Relaxed structures from a DFT study of interstitial Co in GeO2 (P42/mnm)

They can include metastable forms and reference structures, such as a clean host or a free molecule. Learned potentials proposed many of the starting structures, and made any amorphous part.

A periodic cell (CoGe32O64, charge +2, net moment 3 μB), relaxed in DD-RSH-CAM with forces of up to 0.13 eV/Å left:
97
Lattice="0 8.8233 -5.7402 8.8233 0 -5.7402 -8.8233 0 -5.7402" pbc="T T T"
O 0.833 8.023 -15.862
O -1.351 7.46 -14.364
Ge 4.385 8.821 -14.35
O 1.324 5.767 -14.345
O 0.825 3.646 -12.921
O -0.875 5.284 -12.915
Ge -2.183 6.609 -12.907
Ge 2.198 6.631 -12.909
O -3.516 7.979 -12.918
O 0.854 7.987 -12.926
O 5.232 7.966 -12.922
O 1.237 1.606 -11.474
O -1.374 3.066 -11.474
O 3.059 3.119 -11.474
Ge 4.414 4.442 -11.474
Ge -0.046 4.456 -11.474
O -3.063 5.764 -11.474
O 1.334 5.791 -11.474
O 5.733 5.76 -11.474
O -5.675 7.224 -11.474
O 7.363 7.429 -11.474
O -1.354 7.484 -11.474
O 3.044 7.478 -11.474
Ge 4.385 8.82 -11.474
Ge 8.503 8.774 -11.474
O -0.921 0.852 -10.031
Ge -2.254 2.221 -10.041
Ge 2.149 2.389 -10.023
O -3.562 3.546 -10.034
O 0.824 3.646 -10.027
O 5.269 3.565 -10.046
O -5.261 5.185 -10.028
O -0.875 5.284 -10.034
O 3.553 5.271 -10.029
Ge -6.586 6.441 -10.02
Ge -2.183 6.609 -10.042
Ge 2.198 6.631 -10.039
Ge 6.557 6.59 -10.013
O -3.516 7.979 -10.03
O 0.855 7.987 -10.022
O 5.232 7.966 -10.025
Ge 0.002 0.009 -8.611
O -3.086 1.371 -8.584
O 1.349 1.385 -8.644
O 5.737 1.37 -8.624
O -5.761 3.063 -8.602
O -1.361 3.069 -8.623
O 3.062 3.063 -8.606
O 7.463 3.069 -8.585
Ge -4.396 4.398 -8.585
Ge -0.041 4.433 -8.586
Ge 4.427 4.398 -8.623
Ge 8.783 4.433 -8.622
O -3.075 5.762 -8.623
O 1.323 5.766 -8.603
O 5.748 5.762 -8.585
O -5.785 7.447 -8.644
O 3.038 7.447 -8.563
O -1.351 7.46 -8.584
Ge 4.385 8.822 -8.598
O 3.532 0.844 -7.186
O -0.845 0.865 -7.183
Ge -2.17 2.24 -7.195
Ge 2.189 2.2 -7.167
Ge 6.57 2.221 -7.168
Ge -6.674 2.389 -7.186
O 5.261 3.546 -7.175
O -3.554 3.565 -7.162
O 0.834 3.56 -7.179
O 3.562 5.185 -7.181
O -5.271 5.271 -7.179
O -0.882 5.265 -7.162
Ge 2.237 6.441 -7.189
Ge -2.267 6.59 -7.194
O -5.269 0.807 -7.086
O 0.833 8.024 -7.085
Co -6.63 0.004 -5.734
Ge 0.001 0.01 -5.734
Ge -4.116 0.057 -5.734
O 5.741 1.347 -5.734
O -2.976 1.402 -5.734
O 1.342 1.352 -5.734
O 3.054 3.04 -5.734
O -1.347 3.07 -5.734
Ge -0.027 4.389 -5.734
Ge 4.433 4.375 -5.734
O 1.329 5.713 -5.734
O -5.269 0.806 -4.382
O 3.532 0.844 -4.282
O -0.845 0.865 -4.286
Ge -2.17 2.24 -4.272
Ge 2.189 2.199 -4.3
O 0.834 3.56 -4.288
O -0.882 5.266 -4.306
Ge 0.002 0.009 -2.858
O 1.349 1.385 -2.824
O -0.92 0.851 -1.437

A periodic cell (CoGe32O64, charge +2, net moment 3 μB), relaxed in HSE06 with forces of up to 0.17 eV/Å left:
97
Lattice="0 8.8233 -5.7402 8.8233 0 -5.7402 -8.8233 0 -5.7402" pbc="T T T"
O 0.843 8.009 -15.86
O -1.344 7.463 -14.364
O 1.313 5.77 -14.344
Ge 4.382 8.822 -14.349
O 0.833 3.643 -12.921
O -0.879 5.282 -12.914
Ge -2.187 6.613 -12.907
Ge 2.197 6.632 -12.911
O -3.519 7.979 -12.918
O 0.858 7.987 -12.922
O 5.237 7.965 -12.924
O 1.227 1.599 -11.474
O -1.364 3.062 -11.474
O 3.07 3.114 -11.474
Ge 4.412 4.441 -11.474
Ge -0.044 4.453 -11.474
O -3.071 5.769 -11.474
O 1.33 5.791 -11.475
O 5.725 5.763 -11.474
O -5.662 7.231 -11.474
O 7.371 7.424 -11.474
O -1.355 7.492 -11.474
O 3.049 7.476 -11.474
Ge 4.387 8.817 -11.474
Ge 8.522 8.769 -11.474
O -0.917 0.852 -10.03
Ge -2.25 2.217 -10.042
Ge 2.159 2.378 -10.02
O -3.557 3.549 -10.034
O 0.833 3.643 -10.027
O 5.277 3.566 -10.046
O -5.269 5.188 -10.027
O -0.879 5.282 -10.035
O 3.542 5.271 -10.028
Ge -6.596 6.452 -10.02
Ge -2.187 6.613 -10.041
Ge 2.197 6.632 -10.038
Ge 6.557 6.589 -10.012
O -3.52 7.979 -10.03
O 0.857 7.987 -10.026
O 5.237 7.965 -10.024
Ge 0.005 0.009 -8.609
O -3.092 1.368 -8.585
O 1.348 1.377 -8.646
O 5.732 1.368 -8.623
O -5.749 3.06 -8.605
O -1.354 3.067 -8.627
O 3.074 3.061 -8.604
O 7.469 3.066 -8.581
Ge -4.395 4.398 -8.586
Ge -0.041 4.433 -8.586
Ge 4.428 4.398 -8.622
Ge 8.782 4.433 -8.623
O -3.083 5.764 -8.626
O 1.313 5.771 -8.604
O 5.74 5.764 -8.582
O -5.785 7.454 -8.646
O -1.344 7.463 -8.585
O 3.038 7.453 -8.562
Ge 4.381 8.821 -8.598
O 3.529 0.844 -7.182
O -0.851 0.866 -7.184
Ge -2.171 2.241 -7.195
Ge 2.19 2.198 -7.171
Ge 6.573 2.217 -7.165
Ge -6.664 2.379 -7.189
O 5.266 3.549 -7.173
O -3.547 3.566 -7.161
O 0.844 3.56 -7.18
O 3.554 5.188 -7.181
O -5.281 5.271 -7.18
O -0.89 5.265 -7.162
Ge 2.228 6.452 -7.187
Ge -2.266 6.589 -7.196
O -5.28 0.821 -7.089
O 0.843 8.01 -7.088
Co -6.63 0.003 -5.734
Ge 0 0.013 -5.734
Ge -4.135 0.061 -5.735
O 5.741 1.338 -5.734
O -2.985 1.406 -5.734
O 1.338 1.355 -5.734
O 3.057 3.039 -5.734
O -1.339 3.068 -5.734
Ge -0.026 4.389 -5.734
Ge 4.432 4.377 -5.734
O 1.317 5.716 -5.734
O -5.279 0.821 -4.379
O 3.529 0.843 -4.286
O -0.851 0.866 -4.284
Ge -2.171 2.241 -4.273
Ge 2.19 2.198 -4.297
O 0.845 3.559 -4.288
O -0.89 5.265 -4.307
Ge 0.005 0.009 -2.859
O 1.348 1.377 -2.822
O -0.917 0.852 -1.438

A periodic cell (CoGe32O64, charge +1, net moment 2 μB), relaxed in HSE06 with forces of up to 0.25 eV/Å left:
97
Lattice="0 8.8233 -5.7402 8.8233 0 -5.7402 -8.8233 0 -5.7402" pbc="T T T"
O 0.881 7.861 -15.662
O 1.365 5.717 -14.308
O -1.357 7.465 -14.339
Ge 0.042 8.799 -14.319
Ge 4.382 8.82 -14.348
O 0.849 3.626 -12.925
O -0.881 5.276 -12.903
Ge -2.204 6.627 -12.899
Ge 2.222 6.612 -12.898
O -3.552 7.987 -12.909
O 0.871 7.969 -12.888
O 5.271 7.978 -12.916
O 1.292 1.708 -11.474
O -1.352 3.046 -11.474
O 3.139 3.132 -11.474
Ge -0.02 4.436 -11.474
O -3.082 5.778 -11.474
O 1.357 5.769 -11.474
O 5.759 5.768 -11.474
O -5.741 7.367 -11.474
O 7.409 7.428 -11.474
O -1.359 7.486 -11.474
O 3.078 7.466 -11.474
Co -7.122 8.745 -11.474
Ge 4.402 8.816 -11.474
O 0.871 7.969 -10.06
O -0.927 0.858 -9.967
Ge -2.258 2.245 -10.025
Ge 2.218 2.355 -10.027
O -3.564 3.566 -10.045
O 0.848 3.626 -10.023
O 5.301 3.577 -10.034
O -5.267 5.232 -10.033
O -0.881 5.276 -10.045
O 3.578 5.274 -10.037
Ge -6.618 6.509 -9.995
Ge -2.204 6.627 -10.049
Ge 2.222 6.612 -10.05
Ge 6.579 6.594 -10.004
O -3.552 7.987 -10.039
O 5.271 7.978 -10.032
O -3.106 1.379 -8.585
O 1.351 1.379 -8.629
O 5.718 1.379 -8.623
O -5.738 3.07 -8.616
O -1.357 3.068 -8.613
O 3.085 3.07 -8.593
O 7.466 3.068 -8.595
Ge -4.397 4.416 -8.591
Ge -0.023 4.428 -8.602
Ge 4.426 4.416 -8.617
Ge 8.8 4.428 -8.606
O 1.366 5.716 -8.64
O -3.077 5.767 -8.627
O 5.747 5.767 -8.581
O -5.735 7.434 -8.596
O 3.089 7.434 -8.612
O -1.357 7.465 -8.609
Ge 0.043 8.799 -8.629
Ge 4.382 8.82 -8.6
O 0.881 7.861 -7.286
O -0.848 0.851 -7.176
O 3.543 0.852 -7.171
Ge -2.188 2.216 -7.18
Ge 2.188 2.201 -7.168
Ge 6.566 2.245 -7.183
Ge -6.606 2.355 -7.181
O -3.523 3.577 -7.174
O 0.843 3.558 -7.178
O 5.26 3.566 -7.163
O 3.556 5.232 -7.176
O -5.246 5.274 -7.171
O -0.871 5.271 -7.17
Ge 2.205 6.509 -7.213
Ge -2.244 6.594 -7.204
O -5.332 0.82 -7.123
Ge -4.31 0.038 -5.734
Ge -0.001 0.004 -5.734
Ge 8.381 0.07 -5.734
O 5.777 1.335 -5.734
O -3.044 1.376 -5.734
O 1.34 1.356 -5.734
O -1.341 3.055 -5.734
O 3.054 3.053 -5.734
Ge -4.374 4.436 -5.734
Ge -0.007 4.401 -5.734
Ge 4.403 4.409 -5.734
O 1.34 5.723 -5.734
O -5.332 0.82 -4.345
O -0.848 0.851 -4.293
O 3.544 0.852 -4.297
Ge -2.188 2.216 -4.288
Ge 2.188 2.201 -4.3
O 0.843 3.558 -4.29
O -0.871 5.271 -4.298
O 1.351 1.379 -2.838
O -0.927 0.858 -1.501

A periodic cell (CoGe32O64, charge +2, net moment 1 μB), relaxed in DD-RSH-CAM with forces of up to 0.19 eV/Å left:
97
Lattice="0 8.8233 -5.7402 8.8233 0 -5.7402 -8.8233 0 -5.7402" pbc="T T T"
O 0.852 8.021 -15.865
O -1.346 7.459 -14.363
O 1.321 5.769 -14.343
Ge 4.385 8.816 -14.348
O 0.83 3.633 -12.919
O -0.873 5.274 -12.912
Ge -2.183 6.607 -12.909
Ge 2.196 6.63 -12.908
O -3.52 7.985 -12.919
O 0.852 7.99 -12.924
O 5.238 7.968 -12.921
O 1.259 1.566 -11.477
O -1.37 3.057 -11.474
O 3.061 3.11 -11.474
Ge -0.038 4.447 -11.474
Ge 4.413 4.439 -11.474
O -3.066 5.774 -11.474
O 1.334 5.791 -11.474
O 5.732 5.765 -11.474
O -5.695 7.265 -11.471
O 7.375 7.425 -11.474
O -1.357 7.483 -11.474
O 3.045 7.472 -11.474
Ge 4.387 8.816 -11.474
Ge 8.515 8.774 -11.475
O -0.917 0.846 -10.03
Ge -2.254 2.223 -10.041
Ge 2.162 2.369 -10.019
O -3.563 3.557 -10.036
O 0.83 3.632 -10.03
O 5.27 3.57 -10.044
O -5.267 5.197 -10.029
O -0.873 5.274 -10.036
O 3.547 5.269 -10.03
Ge -6.598 6.46 -10.018
Ge -2.182 6.607 -10.039
Ge 2.195 6.63 -10.04
Ge 6.562 6.59 -10.015
O -3.518 7.985 -10.029
O 0.851 7.99 -10.024
O 5.237 7.968 -10.027
Ge 0.003 0.013 -8.608
O -3.091 1.372 -8.586
O 1.348 1.381 -8.64
O 5.733 1.372 -8.623
O -5.757 3.061 -8.605
O -1.36 3.063 -8.624
O 3.066 3.061 -8.604
O 7.463 3.063 -8.585
Ge -4.399 4.403 -8.589
Ge -0.037 4.428 -8.589
Ge 4.423 4.403 -8.619
Ge 8.786 4.428 -8.619
O -3.077 5.767 -8.623
O 1.321 5.77 -8.604
O 5.746 5.767 -8.585
O -5.784 7.447 -8.639
O 3.039 7.449 -8.568
O -1.345 7.459 -8.585
Ge 4.384 8.818 -8.6
O 3.535 0.84 -7.184
O -0.851 0.862 -7.181
Ge -2.175 2.241 -7.193
Ge 2.191 2.2 -7.169
Ge 6.569 2.223 -7.167
Ge -6.662 2.371 -7.191
O -3.553 3.57 -7.163
O 0.84 3.562 -7.178
O 5.259 3.557 -7.172
O 3.557 5.198 -7.178
O -5.276 5.268 -7.178
O -0.883 5.26 -7.164
Ge 2.225 6.462 -7.188
Ge -2.261 6.59 -7.193
O -5.289 0.809 -7.084
O 0.852 8.025 -7.083
Co -6.63 0.004 -5.734
Ge 0 0.014 -5.734
Ge -4.129 0.056 -5.734
O 5.743 1.347 -5.734
O -2.989 1.405 -5.734
O 1.342 1.359 -5.734
O 3.053 3.039 -5.735
O -1.345 3.066 -5.734
Ge -0.026 4.391 -5.734
Ge 4.425 4.384 -5.734
O 1.325 5.72 -5.734
O -5.289 0.805 -4.384
O 3.535 0.84 -4.284
O -0.851 0.862 -4.287
Ge -2.175 2.241 -4.276
Ge 2.191 2.201 -4.3
O 0.839 3.562 -4.29
O -0.884 5.26 -4.305
Ge 0.002 0.014 -2.86
O 1.347 1.383 -2.829
O -0.919 0.846 -1.439

A periodic cell (CoGe32O64, charge +1, net moment 2 μB), relaxed in DD-RSH-CAM with forces of up to 0.12 eV/Å left:
97
Lattice="0 8.8233 -5.7402 8.8233 0 -5.7402 -8.8233 0 -5.7402" pbc="T T T"
O 0.913 7.875 -15.635
Ge 4.38 8.815 -14.351
O 1.368 5.715 -14.305
O -1.358 7.454 -14.34
Ge 0.046 8.796 -14.318
O 0.842 3.63 -12.925
O -0.878 5.272 -12.902
Ge -2.199 6.623 -12.9
Ge 2.224 6.61 -12.897
O -3.548 7.988 -12.907
O 0.87 7.972 -12.885
O 5.264 7.98 -12.918
O 1.336 1.721 -11.474
O -1.357 3.037 -11.474
O 3.147 3.149 -11.474
Ge -0.023 4.435 -11.474
O -3.076 5.779 -11.474
O 1.361 5.77 -11.474
O 5.756 5.763 -11.474
O -5.749 7.351 -11.474
O 7.375 7.425 -11.474
O -1.36 7.479 -11.474
O 3.076 7.464 -11.474
Co -7.083 8.751 -11.474
Ge 4.398 8.816 -11.474
Ge 2.224 6.61 -10.052
O 0.87 7.972 -10.063
O -0.951 0.852 -9.954
Ge -2.264 2.247 -10.019
Ge 2.217 2.376 -10.028
O -3.568 3.569 -10.046
O 0.841 3.63 -10.023
O 5.299 3.58 -10.031
O -5.267 5.226 -10.032
O -0.878 5.272 -10.047
O 3.584 5.272 -10.035
Ge -6.619 6.503 -9.989
Ge -2.199 6.623 -10.049
Ge 6.571 6.588 -10.001
O -3.548 7.988 -10.041
O 5.264 7.98 -10.03
O -3.112 1.386 -8.579
O 1.354 1.391 -8.629
O 5.712 1.385 -8.629
O -5.741 3.071 -8.613
O -1.361 3.068 -8.612
O 3.082 3.071 -8.595
O 7.462 3.068 -8.596
Ge -4.396 4.417 -8.591
Ge -0.024 4.429 -8.6
Ge 4.427 4.417 -8.617
Ge 8.799 4.429 -8.608
O 1.368 5.715 -8.644
O -3.076 5.766 -8.627
O 5.748 5.766 -8.581
O -5.729 7.424 -8.591
O 3.094 7.424 -8.617
O -1.359 7.454 -8.609
Ge 0.046 8.796 -8.631
Ge 4.38 8.816 -8.597
O 0.913 7.875 -7.313
O -0.843 0.847 -7.175
O 3.544 0.848 -7.174
Ge -2.187 2.22 -7.181
Ge 2.186 2.201 -7.167
Ge 6.559 2.247 -7.189
Ge -6.606 2.376 -7.18
O -3.524 3.58 -7.177
O 0.839 3.562 -7.176
O 5.255 3.568 -7.162
O 3.557 5.226 -7.177
O -5.24 5.272 -7.173
O -0.871 5.269 -7.171
Ge 2.204 6.503 -7.219
Ge -2.252 6.588 -7.207
O -5.331 0.806 -7.113
Ge -4.284 0.041 -5.734
Ge 0.001 0.003 -5.734
Ge 8.326 0.072 -5.734
O 5.776 1.339 -5.734
O -3.035 1.381 -5.734
O 1.342 1.359 -5.734
O -1.343 3.054 -5.734
O 3.05 3.051 -5.734
Ge -4.371 4.439 -5.734
Ge -0.009 4.404 -5.734
Ge 4.401 4.41 -5.734
O 1.335 5.729 -5.734
O -5.331 0.806 -4.355
O -0.843 0.847 -4.293
O 3.544 0.848 -4.294
Ge -2.187 2.22 -4.287
Ge 2.186 2.201 -4.301
O 0.839 3.562 -4.291
O -0.871 5.269 -4.298
O 1.354 1.391 -2.838
O -0.951 0.852 -1.514
